Task: estimate the HSE06+D3(BJ) result for beta-V2O5 [P2_1/m, no. 11] (+2% uniaxial strain along [010]).
Answer: calculated lowest direct bandgap 3.072 eV
As measured, unstrained V2O5 (Pmmn) has a smallest direct gap of 2.3 eV (powder, diffuse reflectance).

Task: estimate the DFT (PBEsol) result for CsPH [C2/m, no. 12].
Answer: formation energy -0.34 eV/atom

Task: estimate the DFT (r2SCAN) result for Pd2GeO6 [C2/m, no. 12].
Answer: harmonic mean of the directional hole effective masses 2.444 mₑ

Q: What does PET-OMat-S (machine-learned potential) give for FePd2 [Pnma, no. 62]?
A: The B0 is 147 GPa.

Q: What does PET-OMat-S (machine-learned potential) give for Hf4Co2NiPt [Pmm2, no. 25] (remark: without LO-TO splitting)?
A: The ω_max(Γ) is 210 1/cm.

Q: What does optPBE-vdW give for MnB2 [Pmmn]?
A: The magnetization M is 0.10 μB per atom.
Experimentally, MnB2 (AlB2 type, P6/mmm) has a saturation moment per atom of 0.0833 μB (bulk magnetic measurements).

Task: estimate the PET-OMat-S (machine-learned potential) result for WCo3Si4 [R3, no. 146].
Answer: B0 188 GPa

Task: estimate the TPSSh result for In2SSe2 [Cc, no. 9].
Answer: calculated lowest direct bandgap 1.755 eV

Task: estimate the DFT (LDA) result for C10H8N6 [P2_1, no. 4].
Answer: V/N 9.6 Å^3/atom
When it is measured, the volume is 10.59 Å³/atom (172 K, diffraction).

Q: What does RS-DDH give for In3AlP3As [Pmm2, no. 25]?
A: The calculated bandgap energy is 1.36 eV.

Task: estimate the DFT (PBEsol) result for NiCuPTe2 [Cmc2_1, no. 36].
Answer: formation energy -0.09 eV/atom

Task: estimate the PBEsol+U+D3(BJ)-ATM result for Gd6UO12 [R-3, no. 148] (remark: doubtful).
Answer: harmonic mean of the directional hole effective masses 1.967 mₑ

Q: What does DFT (PBEsol) give for CrRh3 [Pm-3m, no. 221] (+2% biaxial strain in the (001) plane, other dimensions held)?
A: The orbital magnetic moment of the most magnetic element is -0.001 Bohr magnetons, the elastic strain energy is 19.08 meV atom⁻¹ and the ⟨σ∥⟩ (tension positive) is 11.22 GPa.

Q: What does DFT (r2SCAN) give for MnFeGe [Pmmn, no. 59] (at 6 GPa)?
A: The V/N is 12.8 Å^3/atom.

Task: estimate the DFT (LDA) result for CuInI4 [C2/m, no. 12].
Answer: formation energy -0.66 eV/atom

Task: estimate the DFT (r2SCAN) result for TaSiC2 [P3m1, no. 156] (+1.6% biaxial strain in the (0001) plane).
Answer: a 3.274 Å, cell length c 27.03 Å, theoretical density 7.711 g/cm³, average nearest-neighbor distance 1.970 Å, min. Ta–1NN distance 2.045 Å and maximum first-shell Ta–neighbour separation r_max 2.208 Å

Task: estimate the DFT (PBEsol) result for Fe4CoPd3 [P4/mmm].
Answer: magnetization M 1.76 μB per atom

Task: estimate the SevenNet-l3i5 (machine-learned potential) result for PdAl2 [Fm-3m, no. 225] (-1% biaxial strain in the (110) plane).
Answer: V/N 17.4 Å^3/atom

Q: What does hybrid DFT (HSE06) give for Li2SnTe3 [Cm, no. 8] (Imm2 order)?
A: The V/N is 32.4 Å^3/atom.

Q: What does SevenNet-0 (machine-learned potential) give for Y3Tl [Pm-3m, no. 221] (-0.75% biaxial strain in the (111) plane) (remark: without LO-TO splitting)?
A: The ω_max(Γ) is 128 1/cm.

Task: estimate the DFT (r2SCAN) result for Sr3PSb [Pmmn, no. 59].
Answer: E_onset (α = 10 μm⁻¹) 1.983 eV, optical reflectance for 589 nm light 35.73 %, n at 589 nm 3.796, k (589 nm) 0.789, n at 193 nm 1.296 and k (193 nm) 1.645

Q: What does mBEEF give for Nb2CoAl3 [Cmmm, no. 65]?
A: The electronic DOS in a window of about ±0.2 eV centered on the Fermi energy is 0.526 states/eV per atom, the DOS spin polarization near EF is -19.59 % and the maximum local spin moment is 1.619 Bohr magnetons.

Q: What does DFT (LDA) give for Co4NiCu [P3m1, no. 156]?
A: The V/N is 10.2 Å^3/atom.

Task: estimate the DFT (LDA) result for Zr3Bi2Sn [Cmcm] (remark: doubtful: it includes the strain energy of another functional's geometry).
Answer: formation energy -0.44 eV/atom